{"compound": "Ga2CS", "space_group": "No. 160", "method": "DFT (PBEsol)", "electron effective mass [m₀]": 0.31}
{"compound": "Mg3S2Se", "space_group": "No. 164", "system": "+1% biaxial strain in the (11-20) plane", "method": "PET-MAD-S 1.6 (machine-learned potential)", "atomic volume [Å³ per atom]": 18.9}
{"compound": "Cu2SeTe", "space_group": "No. 187", "method": "hybrid DFT (HSE06)", "calculated E_g [eV]": 0.00}
{"compound": "Nb4Li2O11", "space_group": "No. 12", "method": "rev-vdW-DF2", "remark": "doubtful", "electron effective mass [m₀]": 1.30}
{"compound": "MgBeSe2", "space_group": "R-3m", "method": "DFT (r2SCAN)", "atomic volume [Å³ per atom]": 17.6}
{"compound": "trigonal Te", "space_group": "P3121", "system": "-1% biaxial strain in the (0001) plane", "method": "PBEsol+D3(BJ)", "remark": "without LO-TO splitting", "highest optical phonon frequency at Γ [1/cm]": 127, "experiment": "unstrained Te (hexagonal (trigonal) tellurium, P3121): highest zone-centre phonon 141.1 cm⁻¹ (Raman)"}
{"compound": "NbTaKNaO6", "space_group": "No. 146", "method": "LDA+U", "electron effective mass [m₀]": 0.53}
{"compound": "Al2B3N5", "space_group": "R3m", "method": "DFT (PBEsol)", "calculated E_g [eV]": 2.56}
{"compound": "SnGeSTe", "space_group": "No. 160", "system": "-2.4% biaxial strain in the (0001) plane", "method": "DFT (PBEsol)", "lowest ω_opt(Γ) (< 0 if imaginary) [1/cm]": 72.22}
{"compound": "AlIn5P5As", "space_group": "No. 156", "system": "+0.8% uniaxial strain along [1-100]", "method": "DFT (PBEsol)", "lattice constant a [Å]": 4.153, "unit-cell edge length c [Å]": 20.23, "ρ [g/cm^3]": 4.593, "avg. NN distance r_NN [Å]": 2.507, "minimum distance from In to its nearest neighbors [Å]": 2.538, "longest In bond length in the first coordination shell [Å]": 2.621}
{"compound": "Ga2Cd3SiO8", "space_group": "No. 8", "method": "DFT (PBE)", "hole eff. mass (directional harmonic avg.) [m₀]": 3.543}
{"compound": "VGaCGe", "space_group": "No. 156", "system": "at 1.5 GPa", "method": "DFT (PBEsol)", "change in cell volume [%]": -1.677}
{"compound": "MoWTe4", "space_group": "No. 187", "method": "PBE+D3(BJ)", "remark": "doubtful", "average ε_∞": 17.45, "mean long-wavelength refractive index": 4.178}
{"compound": "Cd7SSe2Te4", "space_group": "No. 8", "system": "+1.6% biaxial strain in the (001) plane", "method": "DFT (PBE)", "lattice constant a [Å]": 32.90, "lattice parameter b [Å]": 4.601, "unit-cell edge length c [Å]": 6.237, "ρ [g/cm^3]": 5.334, "avg. NN distance r_NN [Å]": 2.716, "minimum distance from S to its nearest neighbors [Å]": 2.585}
{"compound": "AuCu2", "space_group": "I4/mmm", "method": "DFT (PBEsol)", "atomic volume [Å³ per atom]": 13.3}
{"compound": "germanium diiodide (GeI2)", "system": "2D form", "method": "PET-OMAD-S (machine-learned potential)", "lowest ω_opt(Γ) (< 0 if imaginary) [1/cm]": 76.84}